Calculated properties

Q: What does SG4 give for GeSi3 in P-3m1, trigonal (remark: without LO-TO splitting)?
A: The highest optical phonon frequency at Γ is 496 1/cm.
Measurements on Si0.75Ge0.25 (diamond-type random alloy, Fd-3m) find a highest zone-centre phonon of 502 cm⁻¹ (film, 300 K, Raman scattering).

Q: What does PET-OMat-S (machine-learned potential) give for PbMgCd2TeSSe2 in P1, triclinic?
A: The G_VRH is 9.25 GPa, the aggregate Young's modulus Y (VRH) is 25.01 GPa, the maximum zone-centre phonon frequency ω_max of the modelled cell is 305.7 1/cm, the ΔH_mix relative to PbCd3TeSSe2 (Cm) and PbMg3TeSSe2 (Cm) is 1.176 meV atom⁻¹, the Poisson's ratio (Hill) is 0.352 and the polycrystalline P-wave velocity is 2.805 km s⁻¹.

Q: What does TPSS give for Nb in Im-3m?
A: The density of electronic states g(E) within roughly 0.2 eV on either side of the Fermi level is 1.546 states/eV per atom and the mean Fermi velocity ⟨vF⟩ is 5.533 10⁵ m/s.

Task: estimate the PET-MAD-S 1.6 (machine-learned potential) result for CaSnSe2 in C2/m, monoclinic.
Answer: volume 26.8 A^3/atom